First-principles data

AM05 gives Ag3Pt (No. 221) (+1% uniaxial strain along [111]) a cell volume per atom of 16.1 Å³ per atom.
PET-OMat-S (machine-learned potential) gives TiZrGe2O8 (No. 71) (at 5 GPa) a cell volume per atom of 10.6 Å³ per atom.
DFT-PBEsol predicts that zinc-blende CdSe (F-43m) (+1% uniaxial strain along [110]) has a cell volume per atom of 28.3 Å³ per atom. In experiments on unstrained CdSe (P63mc), the volume is 28.05 Å³/atom (diffraction).
BLYP gives Mo2MgO4 (No. 227) a cell volume per atom of 11.7 Å³ per atom.
GFN1-xTB (tight binding) gives Ga4NAs3 (No. 25) a cell volume per atom of 20.7 Å³ per atom.
hybrid DFT (HSE06) predicts that D022 Al3Nb has a cell volume per atom of 15.7 Å³ per atom.
DFT (r2SCAN) predicts that La4O (No. 221) has a cell volume per atom of 28.1 Å³ per atom.
DFT (r2SCAN) predicts that defect stannite ZnIn2Se4 (I-42m) has a cell volume per atom of 27.6 Å³ per atom. As measured, ZnIn2Se4 (I-4) has a volume of 26.60 Å³/atom (diffraction).
MS2 predicts that ScRbTe2 (No. 194) has a cell volume per atom of 34.1 Å³ per atom.
DFT (LDA) gives LuLiTe2 (No. 164) a cell volume per atom of 25.3 Å³ per atom.
DFT (r2SCAN) gives Heusler InAg2Y a cell volume per atom of 21.0 Å³ per atom. In experiments on it, the volume is 20.66 Å³/atom (diffraction).
MS1 predicts that GeSi6C (No. 160) (at 5 GPa) has a cell volume per atom of 17.5 Å³ per atom.
DFT (r2SCAN) gives ordered In0.5Al0.5Sb (No. 156) (-0.75% biaxial strain in the (0001) plane) a cell volume per atom of 31.9 Å³ per atom.
vdW-DF3-opt1 gives TlYTe2 (R3m) a cell volume per atom of 33.7 Å³ per atom.
mBEEF predicts that V2WSiC4 (No. 156) has a cell volume per atom of 11.4 Å³ per atom.
hybrid DFT (HSE06) gives MgTeO4 (I-4) a cell volume per atom of 22.6 Å³ per atom.
rev-vdW-DF2 gives In2TeS4 (No. 12) a cell volume per atom of 26.1 Å³ per atom.
r²SCAN+rVV10 gives Mn3VNb2 (No. 123) a cell volume per atom of 13.3 Å³ per atom.
optPBE-vdW predicts that Zr2Ti2N (No. 123) has a cell volume per atom of 16.6 Å³ per atom.
DFT-PBEsol gives HgMg2O3 (No. 15) a cell volume per atom of 11.2 Å³ per atom.
PET-OMat-S (machine-learned potential) gives Al2Ga2P3Sb (No. 5) (at 3 GPa) a cell volume per atom of 22.0 Å³ per atom.
PET-OMat-S+D3(BJ) (machine-learned potential) predicts that defect chalcopyrite Al2ZnSe4 has a cell volume per atom of 23.6 Å³ per atom. When it is measured, the volume is 23.58 Å³/atom (diffraction).
AM05 gives CsBrF2 (No. 166) (+0.75% biaxial strain in the (0001) plane) a cell volume per atom of 25.2 Å³ per atom.
DFT (LDA) gives MnVNb2 (No. 225) a cell volume per atom of 14.1 Å³ per atom.